In experiments on Dy2O3 (Ia-3), a = 10.665 Å (cubic C-type (bixbyite)). At the optB86b-vdW level, Dy2O3 (Ia-3) shows a lattice constant a of 10.607 Å.

Measurements on SbTeI (C2/m) find a = 13.698, b = 4.229, c = 9.191 Å (monoclinic, single crystal, single-crystal XRD, on the paper's own axes). At the BLYP level, SbTeI (C2/m) (remark: it relaxed far from the starting structure) shows a lattice constant a of 24.157 Å, a lattice constant b of 4.480 Å, a lattice constant c of 13.867 Å and a cell angle β of 144.93 degrees.

Experiment gives MgAl2O4 (Fd-3m) a = 8.08 Å. According to revTPSS, magnesium aluminate spinel (#227) has a lattice constant a of 8.124 Å.

According to AM05, CuIn3K2Se6 (#15) has a lattice constant a of 11.533 Å, a lattice constant b of 11.550 Å, a lattice constant c of 21.553 Å and a cell angle β of 97.85 degrees.